Crystal & Symmetry & System & lab value & Theory & Remark & Result \\
\hline
tetragonal AlB$_{2}$P$_{2}$As & I-4m2 & uniaxial strain ε = +1% along [001] & - & HSE06@PBE & - & theoretical E$_{gap}$ 1.20 eV \\
hexagonal TiNb$_{2}$N$_{3}$ & P-6m2 & - & - & DFT-r2SCAN & - & intrinsic resistivity at 300 K 58.7 μΩ cm \\
2H-ZnS & - & - & ZnS (F-43m): highest zone-centre phonon 277 cm⁻¹ (Raman scattering at room temperature) & DFT-PBEsol & without LO-TO splitting & highest Γ-point phonon frequency 337 cm⁻¹ \\
tetragonal NbTa$_{2}$C$_{3}$ & I4/mmm & - & - & DFT-r2SCAN & - & volume per atom 11.2 Å³/atom \\
cubic CaF$_{2}$ & Fm-3m & at 8 GPa & CaF2 (CaF2 type, Fm-3m) at ambient pressure: density 3.18 g/cm³; CaF2 (fluorite, Fm-3m) at ambient pressure: a = 5.46 Å (298 K) & DFT-PBEsol & - & lattice parameter a 5.287 Å; mass density 3.509 g cm⁻³; average nearest-neighbour interatomic distance 2.289 Å; shortest Ca nearest-neighbour distance 2.289 Å; maximum first-shell bond length around calcium 2.289 Å; volume change -7.436 % \\
cubic BAs & - & (111) biaxial strain, ε = +1.2% & unstrained BAs (F-43m): smallest direct gap 4.12 eV (298 K, ellipsometry) & DFT-HSE06 & - & theoretical smallest direct gap 3.992 eV \\
ZnO & - & at 5 GPa & ZnO (P63mc) at ambient pressure: volume 11.90 Å³/atom (298 K, diffraction) & DFT-PBEsol & - & volume per atom 11.5 Å³/atom \\
chalcopyrite AgAlTe$_{2}$ & - & - & - & PET-OMAD-S (machine-learned potential) & - & G$_{VRH}$ 16.31 GPa; VRH-averaged elastic modulus E 43.90 GPa; single-crystal elastic constant C11 62.77 GPa; single-crystal elastic constant C12 40.91 GPa; single-crystal elastic constant C13 40.56 GPa; single-crystal elastic constant C33 58.17 GPa \\
sederholmite (NiSe) & - & - & - & PET-OMat-S (machine-learned potential) & - & bulk elastic modulus 110 GPa \\
CuZn2O3 & I4/mmm & - & - & SevenNet-l3i5 (machine-learned potential) & - & single-crystal elastic constant C44 69.14 GPa; isotropic Poisson ratio (VRH) 0.370; longitudinal sound speed in the polycrystalline material 5.977 km/s; polycrystalline transverse sound velocity 2.717 km/s; θ$_{D}$ from elastic constants 424.8 K \\
fcc ScH$_{2}$ & - & - & - & DFT-PBE & - & theoretical E$_{gap}$ 0.00 eV \\
hexagonal KZnSb & P-6m2 & (0001) biaxial strain, ε = +1.5% & - & PBEsol+D3 & - & theoretical smallest direct gap 0.482 eV \\